Computed values

| crystal | symmetry | method | remark | calculated band-gap energy [eV] | experiment |
|---|---|---|---|---|---|
| NdSc(BO3)2 | R-3 | HSE06 | 4f levels left out | 6.46 | - |
| Al25Y2N27 | Imm2, no. 44 | HSE06 | - | 3.87 | - |
| BaK2OTe | Imma, no. 74 | HSE06+D3 | - | 2.84 | - |
| Ti8Na8S31 | P1, no. 1 | DD-RSH-CAM | - | 2.40 | - |
| NbAsO4 | Pnma, no. 62 | r²SCAN+D4 | - | 2.83 | - |
| MnGd16Si7O40 | P1, no. 1 | HSE06 | - | 2.93 | - |
| LuHO | F-43m | HSE06 | - | 5.04 | - |
| Li2O | Fm-3m, no. 225 | HSEsol | - | 6.58 | band gap 8.0 eV |
| MgSO4 | Pnma, no. 62 | PBE0 | - | 8.58 | - |
| hexagonal GaInO3 | - | HSE06 | - | 3.26 | GaInO3 (β-Ga2O3 type, C2/m): band gap 3.3 eV (approximate) |
| Ba23SnMo8O48 | P1 | r²SCANh | - | 2.48 | - |
| GaBeHgCuTe4 | I-4, no. 82 | HSE06 with spin-orbit coupling | - | 1.40 | - |
| LuRbCs2H6 | Fm-3m, no. 225 | HSE06 | - | 3.96 | - |
| Ta2O5 | C2/m, no. 12 | HSE06 | - | 3.82 | Ta2O5 (phase not stated): band gap 4.0 eV |
| Al2Nb | Cmmm, no. 65 | r²SCAN | - | 0.00 | - |
| zeta-Nb2O5 | - | HSE06 | - | 4.02 | Nb2O5 (phase not stated): band gap 3.4 eV (n-type) |
| ScCl2 | P63/mmc | r²SCAN+D4 | - | 0.35 | - |
| Se5S | C2 | r²SCAN | - | 1.51 | - |
| PdRb2S | Cmcm, no. 63 | HSE06 | - | 1.37 | - |
| InPtSb | F-43m, no. 216 | r²SCAN | - | 0.00 | - |
| LaP2O2N3 | P21/c, no. 14 | HSE06 | - | 4.92 | - |
| Cs2Ga2O7B2 | P-31c, no. 163 | HSE06 | - | 5.57 | - |
| Ru7Ti4As6 | Im-3m, no. 229 | revTPSS | - | 0.00 | - |
| Ba6Ga12O25 | C2, no. 5 | HSE06 | - | 4.80 | - |
| Sn6PbGeTe8 | Fm-3m, no. 225 | HSE06 | without spin-orbit coupling | 0.10 | - |
| AlGaSc2Te6 | Pmn21, no. 31 | r²SCAN | - | 0.99 | - |
| B2AsP | Pna21, no. 33 | DD-RSH-CAM with spin-orbit coupling | - | 1.77 | - |
| Cu2AgAsS4 | I-4, no. 82 | HSE06+D3 | - | 1.29 | - |
| Hf2Sc2Ba4O11 | Ima2, no. 46 | HSE06 | - | 3.36 | - |
| HfTiC | F-43m | r²SCAN | - | 0.00 | - |
| VCuCs2Te4 | Fddd, no. 70 | HSE06 | - | 1.46 | - |
| HfAgCsSe2S | Pnma, no. 62 | DD-RSH-CAM with spin-orbit coupling | - | 2.01 | - |